DFT results

(001) cubic HfOS surface (P213), 11.3 Å film
functional: DFT-LDA
E_vac − E_VBM: 5.16 eV

cubic TaWMo2 (Fm-3m), neutral vacancy on the Mo sublattice, 32-atom cell
functional: GGA-PBE
N(E) within ~0.4 eV of EF: 0.576 states/eV per atom

rhombohedral ordered Ge1.5Si1.5N4 (R3), neutral vacancy on the N sublattice (next to 3 Si), 28-atom cell, from the pure elements
functional: MACE-MPA-0 (machine-learned potential)
defect formation enthalpy ΔHf: 4.21 eV

GeSb2Se2Te2, sheet
functional: HSEsol
remark: doubtful
conduction band minimum below the vacuum level: 5.46 eV

orthorhombic ordered GeS0.5Se0.5 (Pmc21), sheet, 2 layers
functional: HSE06@PBE
remark: doubtful
E_vac − E_VBM: 4.87 eV
measured: GeS0.5Se0.5 (alloy, Pnma): ionisation energy 5.6 eV (XPS)

trigonal CuSbPCl (P3m1), sheet, 1 layer
functional: SevenNet-0+D3(BJ) (machine-learned potential)
energy of cleavage: 0.59 J/m2

(10-10) hcp Zn surface, 13.6 Å film
functional: GGA-PBEsol
surface formation energy: 0.87 J/m2
measured: Zn (P63/mmc): mean surface energy 0.83 J/m² (solid-vapor, at the melting point)

cubic ordered HgSe0.25S0.75 (P-43m)
functional: Stillinger-Weber (force field)
bulk modulus B: 64 GPa

orthorhombic Sn3ZnO4 (Pmm2), sheet, 1 layer
functional: r²SCAN+D3(BJ)
remark: doubtful
E_vac − E_VBM: 5.15 eV

rhombohedral AuInO2 (R-3m)
functional: optB86b-vdW
N(E) within ~0.4 eV of EF: 0.179 states/eV per atom

Sb2SeTe2 (R3m)
functional: PBE+D3(BJ)
unit-cell edge length a: 4.195 Å
c: 29.06 Å

(11-20) rhombohedral GaAlO3 surface (R3c), 7.3 Å film
functional: HSE06@PBE
calculated direct gap Eg,dir: 3.955 eV
measured: GaAlO3 (alloy, R-3c): band gap 6.45 eV (film, XPS energy-loss onset)

Ru (Fm-3m)
functional: EAM (force field)
V/N: 14.3 Å^3/atom
measured: Ru (P63/mmc): volume 13.57 Å³/atom (diffraction)

(110) orthorhombic TiTaSi4 surface (F222), 4.1 Å film
functional: GGA-PBEsol
surface formation energy: 2.20 J/m2

monoclinic ordered AgIn0.5Ga0.5Se2 (C2), neutral Se antisite on the In site, under +2.4% of biaxial strain in the (110) plane, 32-atom cell
functional: GGA-PBEsol
average outward displacement of the defect's nearest neighbors: 0.086 Å
maximum host-atom displacement: 0.352 Å

GaSe, As incorporated on the Se sublattice in a sheet, 1 in 18
functional: r²SCAN
remark: doubtful: it includes the strain energy of another functional's geometry
substitution energy E_sub: 1.77 eV

Ge3Si7 (C2), Sn substituting for Ge (site 1 of 2), 1 in 9
functional: GGA-PBE
unit-cell edge length a: 12.46 Å
unit cell dimension b: 5.573 Å
c: 8.811 Å
⟨dNN⟩ (dopant site, 4-fold coordination): 2.569 Å
change in average atomic volume: 1.628 %

Bi5SbSe9, sheet
functional: GGA-PBEsol
remark: doubtful: the cell and its end members may not have kept one structure
mixing enthalpy ΔH_mix with respect to Bi2Se3 and Sb2Se3 in the same 2D structure: -0.387 meV/atom

TiH2, (111) film, about 10 Å thick, with Br for the outermost H
functional: GGA-PBEsol
work function: 3.42 eV

LiAg2Cd (P4/mmm)
functional: PET-MAD-S 1.6 (machine-learned potential)
remark: without LO-TO splitting
highest-frequency Γ mode without LO–TO splitting: 338 cm⁻¹

(010) monoclinic HfTa2NbC4 surface (C2/m), 4.8 Å film
functional: PET-OMat-S (machine-learned potential)
surface formation energy: 3.19 J/m2

tetragonal PbCaRu2O6 (I-42m)
functional: MACE-MPA-0 (machine-learned potential)
formation energy: -1.48 eV atom⁻¹

(110) FeSi-type PtAl surface, 10.3 Å film
functional: r²SCAN
remark: doubtful: it includes the strain energy of another functional's geometry
surface formation energy: 1.87 J/m2

trigonal AlSb (P3m1), neutral vacancy on the Al sublattice, under +1% of biaxial strain in the (0001) plane, 36-atom cell, Al-rich
functional: PBE+D3
remark: doubtful: it includes the strain energy of another functional's geometry
defect formation enthalpy ΔHf: 2.65 eV

rhombohedral Si2CGe (R3m), B incorporated on the C sublattice, 1 in 7
functional: GGA-PBE
unit-cell edge length a: 3.451 Å
c: 18.13 Å
⟨dNN⟩ (dopant site, 4-fold coordination): 2.073 Å
change in average atomic volume: 1.986 %

alpha-Ti (P63/mmc)
functional: GGA-PBEsol
unit-cell edge length a: 2.899 Å
c: 4.597 Å
measured: a = 2.95, c = 4.683 Å (293 K)

tetragonal Si3CGe2 (I-4m2), B incorporated on the C sublattice, 1 in 5
functional: GGA-PBE
remark: doubtful: it includes the strain energy of another functional's geometry
substitution energy E_sub: -1.03 eV

Ni3Sn4 (C2/m), (001) surface, 15.0 Å film
functional: PET-OMat-S (machine-learned potential)
surface formation energy: 0.85 J/m2

orthorhombic ordered Ta2.5Nb0.5CN2 (Imm2)
functional: GGA-PBE
average distance from Nb to its 3 nearest neighbors: 2.069 Å

orthorhombic CoFe (Cmmm)
functional: SevenNet-0 (machine-learned potential)
remark: doubtful: it relaxed to a cell whose proportions differ from the given one's by over 8%
V/N: 11.3 Å^3/atom
measured: CoFe (Pm-3m): volume 11.66 Å³/atom (diffraction)

MoRu (P-6m2), (11-20) surface, 6.9 Å film
functional: GGA-PBE
work function: 4.17 eV

stishovite (SiO2), (100) face, 14.7 Å film
functional: DFT-LDA
remark: doubtful: it includes the strain energy of another functional's geometry
surface formation energy: 1.65 J/m2
measured: SiO2 (phase not stated): mean surface energy 0.2577 J/m² (powder, filler surface in air, sum of dispersion and polar components, gravimetric wetting measurement)